Computed values

rhombohedral ScInMnMoO6 in #146 by LDA -> electronic DOS in a window of about ±0.4 eV centered on the Fermi energy 0.426 states/eV per atom, spin polarization around the Fermi energy 35.49 %, largest local spin magnetic moment μ_spin 4.130 Bohr magnetons
monoclinic VSnPt2Se8 (vanadium tin platinum selenide) in #12, atomically thin sheet, 1 layer by rVV10 -> workfunction 5.60 eV
trigonal Ru-Co compound Ru2Co in #164, Pd_Ru, 1 in 18 by PBEsol -> electronic DOS in a window of about ±0.4 eV centered on the Fermi energy 1.301 states/eV per atom, spin polarization around the Fermi energy -5.33 %, largest local spin magnetic moment μ_spin 1.034 Bohr magnetons
orthorhombic ordered CrTeBr0.5I0.5 in #25, atomically thin sheet, 2 layers by HSE06+D3(BJ) (remark: doubtful) -> workfunction 5.79 eV
tetragonal Ir-Zn compound Ir3Zn in #139, (100) facet, 9.6 Å film by PBEsol -> electronic DOS in a window of about ±0.2 eV centered on the Fermi energy 0.962 states/eV per atom
RbZnP in P-6m2 by PBEsol -> hole effective mass (harmonic mean over directions) 0.241 mₑ, polycrystalline shear modulus in the Voigt-Reuss-Hill approximation 26.85 GPa, modulus of elasticity (Hill average) 65.71 GPa, c11 112.1 GPa, c12 32.84 GPa
V3W3Mo in P-1, (100) surface, 9.2 Å film by r²SCAN+SOC (remark: doubtful: it includes the strain energy of another functional's geometry) -> surface energy γ 3.61 J/m2
ScAuAg, (110) film, about 7 Å thick, with Cu for the outermost Ag by PBEsol -> average distance from each atom to its closest neighbor 2.755 Å, vertical height h between the lowest and highest atoms 4.998 Å, minimum distance d_min from a substitution site to any atom in the rest of the slab 2.634 Å
orthorhombic Ca-Ir-Rh-Al compound Ca2IrRhAl in #44 by r2SCAN -> Debye temperature from elastic constants 300.8 K
cubic Sc-Au-Zn-Al compound ScAuZnAl in #216, (110) facet, 11.4 Å film by r2SCAN -> electronic DOS in a window of about ±0.2 eV centered on the Fermi energy 0.374 states/eV per atom
tetragonal Y2RhCoC (yttrium rhodium cobalt carbide) in #123, neutral Rh_Co, 30-atom cell by r2SCAN -> electronic DOS in a window of about ±0.4 eV centered on the Fermi energy 0.576 states/eV per atom
monoclinic ordered W0.2Mo0.8Se2 in #8, atomically thin sheet, 2 layers by r²SCAN+D3(BJ) -> average distance from each atom to its closest neighbor 2.525 Å, vertical height h between the lowest and highest atoms 9.846 Å, average spacing between neighboring layers 6.524 Å
half-Heusler TiPtGe, Rh_Ge, 1 in 8 by HSE06 (remark: doubtful: the moment doesn't fit the electron count, so bands are partly filled on this k-mesh) -> calculated widest DOS gap near the Fermi level E_F 0.317 eV, calculated gap between the highest occupied and lowest unoccupied levels 0.000 eV, cell spin magnetic moment 0.750 Bohr magnetons, largest local spin magnetic moment μ_spin 0.857 Bohr magnetons
monoclinic BaPbZr2O6 (barium lead zirconium oxide) in #8, N_O (site 2 of 4), 1 in 24 by DD-r²SCANH -> calculated gap between the highest occupied and lowest unoccupied levels 2.651 eV, cell spin magnetic moment 1 Bohr magnetons, largest local spin magnetic moment μ_spin 0.743 Bohr magnetons
L12 MnNi3 in #221 by r2SCAN -> mean atomic volume 11.2 Å3/atom; vs measured: volume = 11.60 Å³/atom (diffraction)
orthorhombic silicon disulfide, Sb_Si, 1 in 12 by B3LYP -> calculated widest DOS gap near the Fermi level E_F 1.984 eV, calculated gap between the highest occupied and lowest unoccupied levels 1.558 eV, cell spin magnetic moment 1 Bohr magnetons, largest local spin magnetic moment μ_spin 0.216 Bohr magnetons
tetragonal CaNiSb2 (calcium nickel antimonide) in #129, (100) facet, 10.8 Å film by LDA (remark: doubtful) -> electronic DOS in a window of about ±0.2 eV centered on the Fermi energy 0.672 states/eV per atom
monoclinic IrAsTe in #14, (100) facet, 12.4 Å film by r2SCAN -> average distance from each atom to its closest neighbor 2.482 Å, film thickness (nucleus to nucleus) 10.56 Å, minimum atomic pair distance r_min 2.356 Å
hexagonal Y-Pt-Ga compound YPt2Ga in #194, (11-20) facet, 10.8 Å film by PBEsol -> workfunction 4.03 eV
tetradymite-type Sb2SeTe2, Pb_Sb, 1 in 14 by r²SCAN+D3(BJ) -> substitutional energy -0.37 eV
triclinic Pd5S2 (palladium sulfide) in #2, neutral V_S, 28-atom cell by HISS -> electronic DOS in a window of about ±0.4 eV centered on the Fermi energy 0.343 states/eV per atom
trigonal BaVRuO6 (barium vanadium ruthenium oxide) in #149, (11-20) facet, 7.7 Å film by r²SCAN+D3(BJ)-ATM (remark: not the ground state) -> electron affinity χ 4.61 eV
orthorhombic Sc-Ru-Co compound Sc6Ru5Co in #71, (001) facet, 20.0 Å film by HSE06 (remark: doubtful: it includes the strain energy of another functional's geometry) -> surface energy γ 2.11 J/m2
trigonal TaNb2N3 (tantalum niobium nitride) in #164, neutral V_Ta, 48-atom cell by r²SCAN+SOC -> electronic DOS in a window of about ±0.4 eV centered on the Fermi energy 0.211 states/eV per atom